{"formula": "ordered In0.5Al0.25Ga0.25N", "sg": "P3m1", "case": "uniaxial strain ∥ [11-20]: +1.6%, transverse dimensions constant", "xc": "SevenNet-l3i5 (machine-learned potential)", "strain energy Es [meV/atom]": 2.536, "uniaxial stress σ (positive in tension) [GPa]": 3.698}
{"formula": "ordered Si0.5Ge0.5O2", "sg": "Cmmm", "case": "-2.25% (001) biaxial strain", "xc": "PET-MAD-S 1.6+D3(BJ) (machine-learned potential)", "strain energy Es [meV/atom]": 13.61, "mean in-plane stress (negative in compression) [GPa]": -12.01}
{"formula": "cubic SrTiO3", "sg": "Pm-3m", "case": "uniaxial strain ∥ [110]: +2%, transverse dimensions constant", "expt.": "unstrained SrTiO3 (Pm-3m): band gap 3.1 eV (powder, diffuse reflectance)", "xc": "PBEsol", "calculated E_gap [eV]": 1.73}
{"formula": "BiTiO3", "sg": "Pm-3m", "xc": "PBE", "V/N [Å³/atom]": 12.6}
{"formula": "ordered Zn0.5Hg0.5S0.5Te0.25Se0.25", "sg": "Pm", "xc": "Stillinger-Weber (force field)", "lowest zone-center optical phonon frequency (negative if imaginary) [1/cm]": 60.52}
{"formula": "rock-salt PbSe", "sg": "Fm-3m", "case": "-1.6% biaxial strain in the (001) plane", "expt.": "unstrained PbSe (rock salt, Fm-3m): density 8.3 g/cm³ (300 K)", "xc": "PBE", "density [g/cm3]": 8.159, "mean nearest-neighbor separation [Å]": 3.057, "d_min(Se–first shell) [Å]": 3.057, "longest Se bond length in the first coordination shell [Å]": 3.117, "strain perpendicular to the (001) plane [%]": 0.344}
{"formula": "B2 CoAl", "sg": "Pm-3m", "xc": "PBE", "electronic DOS in a window of about ±0.2 eV centered on the Fermi energy [states/eV per atom]": 0.447, "Fermi velocity averaged over the Fermi surface [10⁵ m/s]": 3.081}
{"formula": "ScSi2TaO8", "sg": "I-4m2", "case": "+0.75% (110) biaxial strain", "xc": "PBEsol", "remark": "without LO-TO splitting", "highest optical phonon frequency at Γ [1/cm]": 1019}
{"formula": "ZrSi3O8", "sg": "Fmm2", "case": "-1% uniaxial strain along [001]", "xc": "PET-MAD-S 1.6+D3(BJ) (machine-learned potential)", "strain energy Es [meV/atom]": 0.353, "uniaxial stress σ (positive in tension) [GPa]": -0.577}
{"formula": "ScGaAl2O6", "sg": "R3", "xc": "GW (G0W0 from PBEsol)", "calculated E_gap [eV]": 6.25}
{"formula": "rock-salt HgO", "xc": "MACE-MPA-0 (machine-learned potential)", "energy relative to zinc blende [meV/atom]": 36.17}
{"formula": "HfSi2N4", "sg": "R3m", "case": "-1% (11-20) biaxial strain", "xc": "PBEsol", "remark": "doubtful", "hole effective mass mh* harmonically averaged over directions [m_e]": 1.101}
{"formula": "CSi7", "sg": "I-42m", "xc": "PBE", "transverse sound velocity vt of the polycrystalline aggregate [km/s]": 5.516, "elastic-constant Debye temperature TD [K]": 701.2}
{"formula": "Li2Sr6SbAsO12", "sg": "R-3", "case": "+1.6% (11-20) biaxial strain", "xc": "r²SCAN", "c [Å]": 11.24, "density [g/cm3]": 5.057, "mean nearest-neighbor separation [Å]": 2.101, "d_min(As–first shell) [Å]": 1.873, "longest As bond length in the first coordination shell [Å]": 1.879, "strain perpendicular to the (11-20) plane [%]": -0.994}
{"formula": "TiVO4", "sg": "I-4m2", "case": "started as F222", "xc": "PET-OMat-S (machine-learned potential)", "relative energy vs. the I-4m2 polymorph [meV/atom]": -0.30}
{"formula": "ordered Mg0.5Zn0.5O", "sg": "R-3m", "xc": "WC", "remark": "doubtful: it includes the strain energy of another functional's geometry", "relative energy vs. the Fmm2 polymorph [meV/atom]": -15.28}
{"formula": "fcc Tc", "xc": "LDA (VWN)", "electronic DOS in a window of about ±0.2 eV centered on the Fermi energy [states/eV per atom]": 1.126, "Fermi velocity averaged over the Fermi surface [10⁵ m/s]": 6.724}
{"formula": "Al2BN3", "case": "ultrathin sheet, isotropic in-plane strain of +2%", "xc": "PET-MAD-S 1.6 (machine-learned potential)", "remark": "without LO-TO splitting", "highest optical phonon frequency at Γ [1/cm]": 1070}
{"formula": "Mo3VS8", "sg": "Imm2", "case": "+1.5% axial strain in the [001] direction", "xc": "PBE+D3(BJ)", "electronic DOS in a window of about ±0.4 eV centered on the Fermi energy [states/eV per atom]": 0.242, "strain energy Es [meV/atom]": 2.366, "uniaxial stress σ (positive in tension) [GPa]": 3.024}
{"formula": "Fe9PtSn2", "sg": "Cmmm", "xc": "PBEsol", "ΔHf [eV atom⁻¹]": 0.02}
{"formula": "Li2HfTeO6", "sg": "R3", "xc": "revTPSS", "electron effective mass [m_e]": 0.81}
{"formula": "In4AlN5", "sg": "R3m", "xc": "MACE-MPA-0 (machine-learned potential)", "bulk modulus K [GPa]": 125}
{"formula": "TaNbCN", "sg": "R3m", "case": "-1% (0001) biaxial strain", "xc": "PBEsol", "V/N [Å³/atom]": 10.7}
{"formula": "CsPbBr2Cl", "sg": "P4/mmm", "expt.": "CsPbBr2Cl (phase not stated): band gap 2.57 eV (polycrystal)", "xc": "GW (G0W0 from LDA)", "calculated E_gap [eV]": 2.76}